hcp Ho [P6<sub>3</sub>/mmc]
functional: MS2
compression modulus: 44 GPa
observed: bulk modulus 40.2 GPa (CRC handbook value)

MnSiO3 [P21/c]
functional: B3LYP
compression modulus: 75 GPa
observed: bulk modulus 102 GPa (clinopyroxene P21/c)

rhodochrosite (MnCO3) [R-3c]
functional: revPBE+D3
remark: D3 may have made this false
compression modulus: 100 GPa
observed: bulk modulus 114 GPa (rhodochrosite)

Ga5 O12 Y3 [Ia-3d]
functional: HSE06+D3
compression modulus: 183 GPa
observed: bulk modulus 175 GPa (garnet, single crystal, from measured elastic constants, Brillouin scattering)

galenobismutite (PbBi<sub>2</sub>S<sub>4</sub>)
functional: revTPSS
compression modulus: 53 GPa
observed: bulk modulus 43.9 GPa (galenobismutite, single crystal, single-crystal X-ray diffraction)

tetragonal zircon BiVO<sub>4</sub> [I4<sub>1</sub>/amd]
functional: LAK
compression modulus: 120 GPa
observed: BiVO4 (C2/c): bulk modulus 150 GPa

fluorite CeO<sub>2</sub>, based on the r2SCAN crystal structure
functional: RPA
compression modulus: 201 GPa
observed: bulk modulus 202 GPa (cubic fluorite, high-pressure powder XRD)

beta-GaS
functional: vdW-DF2, Reuss's bound, as under hydrostatic pressure
compression modulus: 24 GPa
observed: bulk modulus 37 GPa

orthorhombic ZnSb
functional: AM05
compression modulus: 54 GPa
observed: bulk modulus 54.8 GPa (roughly, at 300 K, from ultrasonic elastic constants)

As1 Ce1 Rh1 [Pnma]
functional: r2SCAN, Reuss's bound at 300 K
compression modulus: 80 GPa
observed: bulk modulus 70 GPa (250 K, synchrotron powder XRD in a diamond anvil cell to 2.5 GPa)

monoclinic CePO<sub>4</sub>
functional: PBEsol
compression modulus: 115 GPa
observed: bulk modulus 121 GPa (polycrystal)

cubic Y<sub>2</sub>O<sub>3</sub>
functional: rVV10
compression modulus: 140 GPa
observed: bulk modulus 147 GPa (C-type cubic bixbyite, powder, high-pressure XRD)